| Formula | Space group | System | experiment | Functional | Remark | Result |
|---|---|---|---|---|---|---|
| Zr5Mg2O12 | P-1 | temperature: 300 | - | Boltzmann equation in r²SCAN | - | average lattice thermal conductivity at room temperature (r2SCAN) 4.18 W/(m K); lattice thermal conductivity along the least conductive direction at room temperature (BTE, r2SCAN) 3.45 W/(m K); lattice thermal conductivity anisotropy ratio κ_max/κ_min at room temperature (BTE, r2SCAN) 1.46; average phonon linewidth-to-frequency ratio at room temperature from the Boltzmann transport equation with r2SCAN 3.18 %; coherence fraction κC/(κP + κC) at room temperature from r2SCAN BTE calculations 17.12 % |
| cubic pyrochlore Ti2Bi2O7 | - | - | - | HSE06 | - | minimum vertical separation between the two lowest conduction bands near the CBM (HSE06, up to 5 eV) 0.04 eV |
| ZrPdPt2 | P4/mmm | - | - | r2SCAN | - | volumetric mass density 15.05 g/cm^3; E_hull (compound itself excluded from the hull) -2 meV/atom; DOS(EF) 0.13 per eV per atom |
| KBe2Bi2 | I4/mmm | - | - | r2SCAN | - | net magnetization 0.0 μ_B/atom |
| SrTiB2O6 | R-3 | - | - | r2SCAN | - | electronic part of the relative permittivity at the r²SCAN level 3.72 |
| Cu2MoO4 | P4/nbm | - | - | r²SCAN+U | - | volumetric mass density 5.09 g/cm^3 |
| (100)-oriented Rh2O3 surface | Pbcn | - | - | r2SCAN | - | surface energy σ 1.6 J m⁻² |
| TiAgBaSbO6 | F-43m | temperature: 300 | - | Boltzmann equation in r²SCAN | - | mean fractional phonon linewidth ⟨Γ/ω⟩ at room temperature from r²SCAN 8.1 % |
| Sn2CuIrHf2 | I-42d | temperature: 600, bands: hse06, carriers: electrons, doping: 19 | - | AMSET without the carriers' screening of phonons (r²SCAN's bands fitted to HSE06's, with spin-orbit coupling) | - | n-type carrier mobility at 600 K computed with AMSET 147 cm² V⁻¹ s⁻¹; AMSET-calculated n-type mobility at 600 K along the axis with the second-highest mobility 180 cm² V⁻¹ s⁻¹; polar optical phonon (POP) fraction of intrinsic electron scattering at 600 K 99 %; Fröhlich scattering rate for electrons in the pristine material at 600 K 28.3 per ps; μe (n = 10¹⁹ cm⁻³, 600 K, AMSET) 121 cm² V⁻¹ s⁻¹; n-type electrical conductivity from AMSET at a carrier density of 10¹⁹ cm⁻³ and T = 600 K 243 S/cm |
| AgCu2Cd2V3O12 | I41/a | - | - | r2SCAN | - | bulk modulus K 96 GPa |
| CoLiO2 | Pnma | - | CoLiO2 (R-3m): shear modulus = 80 GPa (pulse-echo ultrasound), Young's modulus = 198 GPa (pulse-echo ultrasound) | r2SCAN | - | elastic shear modulus 130 GPa; E-modulus 319 GPa |
| ZnNdSi | P-6m2 | - | - | linear response in r²SCAN | - | total EPC strength 0.46 |
| Ti3P2Se | P6_3/mmc | - | - | r2SCAN | - | bulk modulus K 109 GPa |
| In2TlS4 | I-4 | - | - | G0W0 from r²SCAN | - | reduction in band dispersion at EF by G₀W₀ corrections to r²SCAN -7 %; G0W0 occupied bandwidth (r2SCAN starting point) 0.99 eV; quasiparticle renormalization factor Z at EF from G₀W₀ on top of r²SCAN 0.58 |
| Sn4InSb7 | P2_1/m | - | - | r²SCAN+rVV10 | - | net magnetization 0.0 μ_B/atom |
| IrBeSbTe2 | Pca2_1 | - | - | HSE06 | - | theoretical band-gap energy 1.6 eV |
| Al4BiSb3 | R3m | temperature: 300 | - | r2SCAN | - | phonon thermal conductivity κph in the direction where it is highest, from the Boltzmann equation with r2SCAN at room temperature 33.24 W/(m K); isotopically pure average lattice thermal conductivity at room temperature (r2SCAN, BTE) 28.88 W/(m K); τ_4ph⁻¹/τ_tot⁻¹ for heat-carrying modes (r2SCAN-BTE, T = 300 K) 19.5 %; thermal-conductivity-weighted median phonon mean free path at room temperature from r2SCAN BTE calculations 187.2 nm; κph,a (300 K, r2SCAN BTE) 33.24 W/(m K); BTE-calculated b-direction phonon thermal conductivity κph at room temperature in r2SCAN 33.24 W/(m K) |
| (NH4)3Pb3BiTe4F4 | P3m1 | - | - | HSE06 | - | theoretical band-gap energy 1.1 eV |
| Zr4WGe3 | P-31m | (10-10) surface | - | r2SCAN | - | surface energy σ 2.0 J m⁻² |
| Hg6Cd | R-3 | - | - | LDA | - | ΔEf 0.0 eV atom⁻¹ |
| Tl5SrTiTaSe8 | P2 | (120) surface | - | r²SCAN+rVV10 | - | surface energy σ 0.4 J m⁻² |
| V2ZrCrO6 | Ibca | - | - | r2SCAN | - | bulk modulus K 192 GPa |
| Bi2CoTi6 | P-62m | - | - | PBEsol | - | theoretical band-gap energy 0.0 eV |
| MoFeSi | F-43m | - | - | r²SCAN+rVV10 | - | elastic shear modulus 126 GPa; E-modulus 321 GPa |
| (311)-oriented columbite Nb2MgO6 surface | - | - | - | r2SCAN | - | surface energy σ 1.1 J m⁻² |
| (100)-oriented Na4EuC3N6 surface | Im-3m | - | - | r2SCAN | may be polar | surface energy σ 0.7 J m⁻² |
| AlCdMgBiTe2 | P3m1 | - | - | r²SCAN+rVV10 | - | volumetric mass density 5.24 g/cm^3; E_hull (compound itself excluded from the hull) 19 meV/atom; cohesive energy per atom 2.90 eV atom⁻¹ |
| CuCsPTeSe2 | P2_1/c | - | - | r2SCAN | - | bulk modulus K 17 GPa |
| Ga2Au4Na | P2_1/c | - | volume = 18.04 Å³/atom (293 K, diffraction) | r²SCAN+rVV10 | - | atomic volume 18 A^3/atom |
| Na2CN2 | C2/m | - | - | r2SCAN | - | electronic part of the relative permittivity (εel) 2.64; lowest optic-mode frequency ω_opt,min 135 cm⁻¹; wavenumber of the highest vibrational mode at the Brillouin zone center with TO–LO splitting 2159 cm⁻¹; Pekar factor 1/ε∞ − 1/ε_0 0.213 |
| Cu2PbGeS4 | I-42m | - | - | HSE06 | - | net magnetization 0.0 μ_B/atom |
| TiAl2O5 | Pnma | - | - | r2SCAN | without LO-TO splitting | highest phonon wavenumber at q = 0 (without LO–TO splitting) 977 cm⁻¹ |